Simulation summary

Y2Sc3In2N7 [R3m] ((0001) plane strained biaxially by -1.5%) was studied in GGA-PBEsol, where its volume equals 12.2 Å³/atom.
Within GGA-PBEsol, Mg2TeS [Cm] is found to have a highest zone-centre vibration of the computed cell of 327.6 cm⁻¹ and an energy of mixing from MgTe and MgS in the P63mc structure of 47.58 meV/atom.
Within WC, LaInO [P4/nmm] (remark: doubtful) is found to have a density of states within about 0.2 eV of the Fermi level of 0.486 states/eV per atom.
Within r²SCAN, AgCuAl6 [Cmmm] is found to have a lattice constant a of 5.643 Å, a lattice constant b of 15.64 Å, a lattice constant c of 2.799 Å, a density of 4.481 g/cm³ and a mean distance to the nearest neighbour of 2.717 Å.
Within GGA-PBEsol, Ni6BSi2 [P-62m] is found to have a resistivity from phonons at 300 K (in the basal plane) of 24.99 μΩ cm, a resistivity from phonons at 300 K (along c) of 13.98 μΩ cm, an electron-phonon coupling constant λ of 0.334 and an electrons' mean free path at 300 K of 6.416 nm.
Experiment gives InAs (zinc blende, F-43m) a highest zone-centre phonon of 218.7 cm⁻¹ (300 K, micro-Raman backscattering). InAs [P4/nmm] was studied in LDA (remark: without LO-TO splitting), where its top optical phonon equals 183 cm-1.
Within AM05, TiMo2AlN4 [P3m1] (remark: doubtful: it includes the strain energy of another functional's geometry) is found to have an energy of formation of -0.95 eV/atom.
Within r²SCAN+D3(BJ), Zr3S3Se2Te [Cm] ((001) plane strained biaxially by -0.75%) is found to have a volume of 25.1 Å³/atom.
Within N12, P2SSe2 [R-3m] (same cell size and shape as As2SSe2) is found to have a density of states within about 0.2 eV of the Fermi level of 0.153 states/eV per atom.
Within GGA-PBEsol, Zn2GaAl [C2/m] (at a pressure of 12 GPa) is found to have a density of states within about 0.2 eV of the Fermi level of 0.280 states/eV per atom and a mean Fermi velocity of 13.87 10⁵ m/s.
Within HSE, Ba2OsBiO6 [R-3] (at a pressure of 6 GPa) (remark: not the ground state) is found to have a lattice constant a of 5.955 Å, a lattice constant c of 14.34 Å, a density of 8.707 g/cm³, a mean distance to the nearest neighbour of 2.132 Å, a shortest distance from Bi to its first shell of neighbours of 2.277 Å and a longest distance from Bi to its first shell of neighbours of 2.277 Å.
Within PET-MAD-S 1.6 (machine-learned potential), V4AuSiC2 [P-6m2] is found to have an elastic constant C44 of 111.5 GPa, a Poisson's ratio (Hill average) of 0.280, a longitudinal speed of sound in a polycrystal of 6.369 km/s, a transverse speed of sound in a polycrystal of 3.522 km/s and an elastic Debye temperature of 514.0 K.